Compound	Symmetry	System	Theory	Remark	Cell volume per atom [Å3/atom]	observed
monoclinic CsLiCdO₂	C2/m	-	DFT-PBEsol	-	17.0	-
cubic MgRuPdIn	F-43m	-2.4% biaxial strain in the (111) plane	DFT-r2SCAN	-	15.5	-
orthorhombic Sn₄N	Cmmm	-	DFT-r2SCAN	-	23.1	-
CdGeO₃ ilmenite	R-3	-	DFT-r2SCAN	-	11.3	CdGeO3 (C2/c): volume = 13.41 Å³/atom (diffraction)
BaCu4As2	Cmmm	-	PET-OMAD-S (machine-learned potential)	-	17.9	BaCu4As2 (R-3m): volume = 18.09 Å³/atom (diffraction)
tetragonal FrRb₂TaO₄	I-42m	-1% biaxial strain in the (001) plane	DFT-PBEsol	-	23.3	-
tetragonal SrCu₂O₂	I4₁/amd	+2% uniaxial strain along [001]	rigid-ion Morse (force field)	doubtful: it relaxed to a cell whose proportions differ from the given one's by over 8%	13.7	-
trigonal MgCd₇O₈	P3m1	-	DFT-PBEsol	-	15.5	-